{"compound": "rhombohedral GeSb2S2Te2", "space_group": "R3m, no. 160", "system": "2D sheet, 1 layer thick", "method": "DFT (LDA)", "enthalpy of formation [eV atom⁻¹]": -0.12}
{"compound": "B2 FeCo", "space_group": "Pm-3m", "system": "Al substituting for Fe, 1 in 16", "method": "DFT-PBEsol", "net magnetic moment of the simulation cell (spin only) [μ_B]": 67.57, "max. atomic spin moment ms [μ_B]": 2.722}
{"compound": "In4Sb3As", "space_group": "P-43m", "method": "DFT-PBE", "remark": "doubtful", "Vickers hardness (empirical model) [GPa]": 2.039, "longitudinal acoustic velocity (polycrystalline average) [km/s]": 3.254, "transverse wave speed cT in a polycrystalline solid [km/s]": 1.586, "θD from the mean sound velocity [K]": 162.5}
{"compound": "tetragonal ordered W0.5Mo0.5O3", "space_group": "P4cc, no. 103", "system": "neutral tungsten on the molybdenum site (W_Mo), 32-atom cell, chemical potentials of the pure elements", "method": "DFT-PBEsol", "remark": "doubtful: the cell's symmetry or starting geometry may have kept it from a lower structure", "E_form [eV]": -0.77}
{"compound": "tetragonal Ba2SrTi3O9", "space_group": "P4mm, no. 99", "system": "neutral barium monovacancy (V_Ba) (site 2 of 2), calculated in a cell of 30 atoms", "method": "DFT-PBE", "remark": "doubtful: the moment doesn't fit the electron count, so bands are partly filled on this k-mesh", "net magnetic moment of the simulation cell (spin only) [μ_B]": 1.604, "max. atomic spin moment ms [μ_B]": 0.133}
{"compound": "rhombohedral CdCrSe2", "space_group": "R3m, no. 160", "method": "DFT-PBEsol", "net spin moment [μB per atom]": 1.00}
{"compound": "RbK2TaO8", "space_group": "I-4", "method": "DFT-PBEsol", "cell volume per atom [Å³/atom]": 15.5}
{"compound": "tetragonal MgCl2", "space_group": "P4_2/mnm, no. 136", "system": "substitutional tellurium on the chlorine site (Te_Cl), (001)-oriented, in-plane biaxial strain of -1%, 1 of 16 sites doped", "method": "HSE06@PBE", "theoretical widest gap in the density of states around EF [eV]": 2.443, "theoretical HOMO-LUMO energy gap ΔEHL [eV]": 1.893, "net magnetic moment of the simulation cell (spin only) [μ_B]": 1, "max. atomic spin moment ms [μ_B]": 0.373, "observed": "undoped MgCl2 (R-3m): band gap 9.2 eV"}
{"compound": "V2O5", "space_group": "Pmmn", "method": "DFT (LDA)", "cell volume per atom [Å³/atom]": 11.5, "observed": "volume 12.65 Å³/atom (diffraction)"}
{"compound": "PtPdSi2", "space_group": "P21/m", "method": "DFT (r2SCAN)", "D(E) averaged from about 0.4 eV below to about 0.4 eV above EF [states/eV per atom]": 0.244}
{"compound": "rhombohedral MgCdAl3InS8", "space_group": "R3m, no. 160", "method": "PET-OMAD-S (machine-learned potential)", "cell volume per atom [Å³/atom]": 19.8}
{"compound": "HfZrO4", "space_group": "P21/c", "method": "LAK", "electron effective mass [m0]": 0.86}
{"compound": "CdHgZnTe3", "system": "(010) film, about 9 Å thick ({100} on the underlying tetragonal axes), with S for the outermost Te", "method": "DFT-PBE", "mean nearest-neighbour (NN) spacing [Å]": 2.547, "distance between the outermost atomic planes [Å]": 6.519, "minimum distance d_min from a substitution site to any atom in the rest of the slab [Å]": 2.315}
{"compound": "monoclinic Hf2TiN2", "space_group": "P2/m, no. 10", "method": "DFT-PBE", "theoretical bandgap [eV]": 0.00}
{"compound": "Co2Si", "space_group": "Pnma", "system": "Ni substituting for Co (site 1 of 2), 1 in 16", "method": "DFT (r2SCAN)", "length of lattice vector a [Å]": 4.859, "b lattice parameter [Å]": 3.703, "c-axis length [Å]": 6.976, "mean dopant–neighbour distance over the 13 closest atoms [Å]": 2.509, "relative change in mean atomic volume [%]": 0.230}
{"compound": "rhombohedral CaMgSi2O6", "space_group": "R-3, no. 148", "method": "DFT-PBEsol", "ρ [g/cc]": 3.217, "mean nearest-neighbour (NN) spacing [Å]": 1.855, "length of lattice vector a [Å]": 4.809, "c-axis length [Å]": 16.74, "average bond length from Si to its 3 closest atoms [Å]": 1.771, "observed": "CaMgSi2O6 (diopside, C2/c): density 3.29 g/cm³ (typical natural mineral)"}